Simulation summary

Cs₂HgSe₂ (C2/m, #12); HSE06; computed lowest direct band-gap energy E_dir 2.586 eV [experimental value: Cs2HgSe2 (Pbam): optical gap = 3.0 eV (at an unstated temperature, by diffuse reflectance, on a powder)]